{"compound": "ScInS2(0001) slab", "space_group": "P63/mmc", "system": "terminated by half a plane of In over S, from the bulk band edges", "method": "HSE06", "ionization potential (IP) [eV]": 4.3}
{"compound": "Cr2SeS3(0001) slab", "space_group": "P3m1", "system": "terminated by S over Cr, S and Se, from the bulk band edges", "method": "r2SCAN+rVV10", "ionization potential (IP) [eV]": 6.1}
{"compound": "Hf2Zr2C3(20-1) slab", "space_group": "C2/m", "system": "terminated by Hf over C", "method": "r2SCAN", "displacement of surface hafnium atoms away from the middle of the slab [angstrom]": -0.17}
{"compound": "TaFeRu2(110) slab", "space_group": "Fm-3m", "system": "terminated by TaFeRu2 over TaFeRu2", "method": "r2SCAN", "surface energy per unit area [J m⁻²]": 2.8}
{"compound": "CsSbS2(100) slab", "space_group": "P21/c", "system": "terminated by Cs over S, from the bulk band edges", "method": "HSE06", "ionization potential (IP) [eV]": 4.6}
{"compound": "CaF2", "space_group": "Fm-3m", "system": "La on Ca's site next to a vacancy of F", "method": "HSE06", "remark": "the host may rearrange around La_Ca(-2); some electrons of La_Ca(-2) may be the host's own; a lower state of La_Ca(-2) may be missing", "pairing energy (energy cost of separating the pair) for E_F at the CBM [eV]": -0.06}
{"compound": "gallium fluoride", "space_group": "R-3c", "system": "Sn_{Ga}, defect formation energy minimized over growth conditions", "method": "r2SCAN with HSE06 band edges", "formation energy with the Fermi level at midgap [eV]": -0.96}
{"compound": "AgSiF5(11-1) slab", "space_group": "C2/c", "system": "terminated by Ag over F, from the bulk band edges", "method": "HSE06", "electron affinity χ [eV]": 2.5}
{"compound": "titanium dioxide", "space_group": "P42/mnm", "system": "migration of the C interstitial, rutile, charge state +4", "method": "HSE06", "migration energy along [0 0 1] [eV]": 0.87}
{"compound": "Y6PtS5(131) slab", "space_group": "C2/m", "system": "terminated by Y6PtS5 over Y6PtS5", "method": "r2SCAN", "directionally averaged tensile surface stress [N/m]": 1.7}
{"compound": "Sr2SmSbO6", "space_group": "P21/c", "system": "(10-1) surface, ending in O over O and O, from the bulk band edges", "method": "HSE06", "remark": "4f levels left out", "electron affinity χ [eV]": 1.2}
{"compound": "marcasite-type RuP2", "space_group": "Pnnm", "system": "(101) surface, ending in P over Ru, from the bulk band edges", "method": "HSE06", "electron affinity χ [eV]": 4.3}
{"compound": "hafnon (hafnium silicate)", "system": "V_{Hf}–V_{O} pair", "method": "HSE06", "remark": "the host may rearrange around v_Hf–v_O(+2)", "metastable (+2/+1) level relative to the valence band maximum [eV]": 1.29, "metastable (+2/+1) level's depth below the conduction band minimum [eV]": 5.95}
{"compound": "Rb8Fe2O7(100) slab", "space_group": "P21/c", "system": "terminated by O over Rb, from the bulk band edges", "method": "r2SCAN+U", "ionization potential (IP) [eV]": 2.5}
{"compound": "Y8SiTe3Se3", "space_group": "R-3m", "system": "V_{Se}^0, Se-rich conditions", "method": "r2SCAN+rVV10", "formation energy before relaxation [eV]": 4.80}
{"compound": "Bi2TiO5(100) slab", "space_group": "Cmc21", "system": "terminated by O over Bi, O and TiO, from the bulk band edges", "method": "HSE06", "electron affinity χ [eV]": 4.1}
{"compound": "ZnSeO3·H2O", "space_group": "P21/c", "method": "r2SCAN+rVV10", "formation energy [eV atom⁻¹]": -1.2, "lab value": "formation enthalpy -943.9 kJ/mol for ZnSeO3(H2O) (298 K, approximate, derived from dissolution enthalpy, acid solution calorimetry)"}
{"compound": "TlThTe2Br", "space_group": "P21/m", "method": "r2SCAN+rVV10", "first-neighbor distance r(Th–Br) [angstrom]": 2.78, "first-neighbor distance r(Th–Te) [angstrom]": 3.09, "first-neighbor distance r(Tl–Te) [angstrom]": 3.39}
{"compound": "LaTi2O5(010) slab", "space_group": "Pmmn", "system": "terminated by O over Ti", "method": "r2SCAN", "surface energy per unit area [J m⁻²]": 0.9}
{"compound": "CsSmSiS4", "space_group": "P212121", "system": "V_{S}, 4a site at x = 0.11, y = 0.25, z = 0.85, growth conditions giving the lowest defect formation energy", "method": "r2SCAN+rVV10 with HSE06 band edges", "formation energy with the Fermi level at midgap [eV]": 1.58}
{"compound": "Sr4RhTaO8", "space_group": "Cmmm", "system": "Sr vacancy, site 4j at 0 0.15 0.5", "method": "HSE06", "remark": "further charges may be stable", "(-1/-2) level relative to the valence band maximum [eV]": 0.82, "(-1/-2) level's depth below the conduction band minimum [eV]": 2.68}
{"compound": "MgGe0.125Si0.875As2", "space_group": "I-42d", "system": "random alloy", "method": "HSE06", "computed band gap [eV]": 1.8}
{"compound": "MgCd", "space_group": "Pmma", "system": "(101) surface, ending in Cd over Mg", "method": "r2SCAN", "displacement of surface cadmium atoms away from the middle of the slab [angstrom]": 0.00}
{"compound": "Zn3Sb2", "space_group": "C2/m", "system": "(001) surface, ending in Zn over Sb", "method": "r2SCAN+rVV10", "surface energy per unit area [J m⁻²]": 0.4}
{"compound": "CaCuSF", "space_group": "P4/nmm", "system": "La_{Ca}, defect formation energy minimized over growth conditions", "method": "r2SCAN with HSE06 band edges", "remark": "further charges may be stable", "formation energy with the Fermi level at midgap [eV]": 1.03}
{"compound": "Nb5GaSb2", "space_group": "I4/mcm", "system": "(110) surface, ending in 2 Nb over Sb", "method": "r2SCAN", "electron work function [eV]": 3.9}
{"compound": "cubic gallium arsenide", "system": "Sn_{Ga}–Zn_{Ga} pair", "method": "r2SCAN", "pairing energy (energy cost of separating the pair) for Sn_{Ga}^+1 + Zn_{Ga}^-1 -> (Sn_{Ga}–Zn_{Ga})^0 [eV]": 0.29}
{"compound": "zinc blende GeSi", "space_group": "F-43m", "system": "Mn_{i}", "method": "r2SCAN with HSE06 band edges", "number of unpaired spins in charge state +2": 5, "number of unpaired spins in charge state +1": 4, "number of unpaired spins in charge state 0": 3}
{"compound": "MgSe2O5", "space_group": "Pbcn", "system": "C on O's site, site 4c at 0 0.43 0.25, in the growth that favours it most", "method": "r2SCAN with HSE06 band edges", "remark": "further charges may be stable", "formation energy in the +2 charge state with the Fermi level at the valence band maximum [eV]": 3.05, "formation energy in the +1 charge state with the Fermi level at the valence band maximum [eV]": 4.29, "formation energy in the 0 charge state with the Fermi level at the valence band maximum [eV]": 6.56, "formation energy in the -1 charge state with the Fermi level at the valence band maximum [eV]": 9.21, "formation energy in the -2 charge state with the Fermi level at the valence band maximum [eV]": 11.62}
{"compound": "skutterudite iridium triphosphide", "space_group": "Im-3", "system": "S_{P}", "method": "r2SCAN with HSE06 band edges", "(0/-1) level relative to the valence band maximum [eV]": 0.20, "(0/-1) level's depth below the conduction band minimum [eV]": 0.52}
{"compound": "KErO2", "space_group": "R-3m", "system": "Er_{i}, defect formation energy minimized over growth conditions", "method": "r2SCAN with HSE06 band edges", "remark": "further charges may be stable", "formation energy in the +3 charge state with the Fermi level at the valence band maximum [eV]": -4.49, "formation energy in the +2 charge state with the Fermi level at the valence band maximum [eV]": -0.25, "formation energy in the +1 charge state with the Fermi level at the valence band maximum [eV]": 4.45}
{"compound": "C5H2N2O6U", "space_group": "C2/c", "method": "r2SCAN+rVV10", "volume per atom [Å3/atom]": 12, "lab value": "volume 12.28 Å³/atom (298 K, diffraction)"}